Calculations on Li3As [Fm-3m] with DFT (PBEsol) yield a GH of 33.64 GPa, a Young's modulus E in the Hill approximation of 79.11 GPa, a C11 of 59.81 GPa, a C12 of 31.09 GPa and a C44 of 58.77 GPa. With GW (G₀W₀@PBE), we obtain for In3P2As [P3m1, No. 156] a theoretical energy gap of 0.7 eV. Calculations on a sheet of WNbS2Te2 with DFT (PBE) yield an average DOS within approximately ±0.2 eV of the Fermi level of 0.616 states/eV per atom. With PW91, we obtain for ZrMnCoAl [F-43m, No. 216] a theoretical energy gap of 0.0 eV. Calculations on B1 LiCl (biaxially strained by +2% in the (001) plane) with WC yield an effective mass of electrons of 0.46 m₀. Calculations on a sheet of GeSSe (on the lattice of SnSSe) with DFT (PBEsol) (remark: doubtful) yield a valence band maximum below the vacuum level of 6.3 eV. In experiments on AgZr2 (I4/mmm), the volume is 21.08 Å³/atom (diffraction). With DFT (PBE), we obtain for AgZr2 [Fd-3m] a volume per atom of 22 Å³ per atom. Calculations on hexagonal close-packed Re (pressure: 15 GPa) with DFT (PBE) yield an average DOS within approximately ±0.2 eV of the Fermi level of 0.833 states/eV per atom and an average electron speed at the Fermi level of 5.617 10⁵ m/s. Calculations on HfSi2 [P6/mmm, No. 191] with DFT-LDA yield an average DOS within approximately ±0.2 eV of the Fermi level of 0.539 states/eV per atom, an average electron speed at the Fermi level of 7.212 10⁵ m/s and a structural energy difference relative to the Fddd form of 379.4 meV/atom. In the lab, InSe (R3m) shows a highest zone-centre phonon of 227 cm⁻¹ (gamma (layered), Raman). Calculations on InSe [R3m, No. 160] with SevenNet-l3i5+D3(BJ) (machine-learned potential) (remark: without LO-TO splitting) yield a top zone-centre optical mode of 213 1/cm. Calculations on proustite (Ag3AsS3) (biaxially strained by -3.6% in the (0001) plane) with r2SCAN meta-GGA yield an εzz (z normal to the (0001) plane) of 6.744 %. Calculations on ordered Cd0.5Zn0.5S [P3m1, No. 156] (biaxially strained by -1% in the (11-20) plane) with Stillinger-Weber (force field) yield a strain energy of 2.121 meV/atom and a mean in-plane stress (negative in compression) of -1.562 GPa. With r2SCAN meta-GGA, we obtain for GaCdInO4 [R3m] (at 7.5 GPa) a hole effective mass mh* harmonically averaged over directions of 1.540 m₀. With DFT (PBEsol), we obtain for NbReGe2Si2 [Cm, No. 8] (biaxially strained by +0.5% in the (001) plane) a volume per atom of 14 Å³ per atom. Calculations on LiAgO [I4/mmm, No. 139] (input structure in space group I-4m2) with DFT-LDA (remark: doubtful: it includes the strain energy of another functional's geometry) yield a structural energy difference relative to the R3m form of -200.2 meV/atom. Calculations on Co5Cu3 [Fmm2, No. 42] (biaxially strained by -1.5% in the (010) plane) with DFT (PBEsol) yield an average DOS within approximately ±0.2 eV of the Fermi level of 0.964 states/eV per atom, a spin polarisation near the Fermi level of -66.63 %, a maximum spin magnetic moment on a single atom of 1.557 Bohr magnetons and a mean in-plane stress (negative in compression) of -6.684 GPa. With rev-vdW-DF2, we obtain for MoSeTe [P-6m2, No. 187] (biaxially strained by -2% in the (0001) plane) an a-axis lattice constant of 3.349 Å, a lattice parameter c of 27.34 Å, a crystallographic density Dx of 7.567 g/cm^3, a mean NN distance of 2.612 Å, a shortest Te nearest-neighbour distance of 2.703 Å and a d_max from Te to its first coordination shell of 2.711 Å. With vdW-DF-cx, we obtain for Ti2TaVSi4 [Pmm2, No. 25] (remark: doubtful: it includes the strain energy of another functional's geometry) a formation energy per atom of -0.4 eV/atom. Calculations on TiVMn [Imma] with LDA (VWN) yield an average DOS within approximately ±0.2 eV of the Fermi level of 0.641 states/eV per atom. Calculations on Zr3GeO8 [R-3m, No. 166] with SevenNet-0 (machine-learned potential) yield a lowest zone-center optical phonon frequency (negative if imaginary) of -172.4 1/cm. With DFT (PBEsol), we obtain for CuZn2O3 [Cm, No. 8] a formation energy per atom of -1.1 eV/atom. With r2SCAN meta-GGA, we obtain for cubic V3Si (under biaxial strain of +1% in the (111) plane, other dimensions fixed) a lowest zone-center optical phonon frequency (negative if imaginary) of 93.80 1/cm. Calculations on spinel CuRh2S4 [Fd-3m] with DFT-LDA yield a formation energy per atom of -0.7 eV/atom. Experimentally, MoP (P-6m2) has a band gap of 0 eV (a metal, no gap). Calculations on MoP [P63/mmc] with SCAN yield a theoretical energy gap of 0.0 eV. As measured, Sn2F3I (Cmcm) has a = 4.371, b = 13.502, c = 9.34 Å (diffraction, on the paper's own axes). Calculations on Sn2F3I [Cmcm, No. 63] (uniaxial strain ∥ [100]: +0.5%) with DFT (PBEsol) yield an a-axis lattice constant of 4.289 Å, a b lattice parameter of 13.51 Å, a lattice parameter c of 9.027 Å, a crystallographic density Dx of 5.353 g/cm^3, a mean NN distance of 2.392 Å and a shortest I nearest-neighbour distance of 3.492 Å. Calculations on LaVRe2Si [C2/m] with DFT (PBE) yield a volume per atom of 19 Å³ per atom. With PET-MAD-S 1.6 (machine-learned potential), we obtain for MgCuPCl [I-4m2] a formation energy per atom of -0.6 eV/atom. Calculations on Ta2B [I4/mcm, No. 140] with DFT (PBEsol) yield a formation energy per atom of -0.6 eV/atom. Calculations on Cs2LaTa2O8 [P4/mmm] (-1.6% uniaxial strain along [100]) with DFT (PBE) yield a strain energy of 2.643 meV/atom and a σ (uniaxial, tension positive) of -2.797 GPa. With DFT (PBEsol), we obtain for ordered Mg0.5Zn0.5O [I41/amd, No. 141] (uniaxial strain ∥ [100]: -0.5%) a lowest zone-center optical phonon frequency (negative if imaginary) of 156.8 1/cm, a mean electronic dielectric constant ε∞ of 4.188 and a n_avg (long-wavelength limit, mean over directions) of 2.046. Calculations on CuCd [Pm-3m, No. 221] (biaxially strained by +1.5% in the (001) plane) with DFT (PBEsol) (remark: without LO-TO splitting) yield a top zone-centre optical mode of 170 1/cm. With DFT (PBE), we obtain for CsCl-type InRh [Pm-3m] (remark: without LO-TO splitting) a top zone-centre optical mode of 166 1/cm.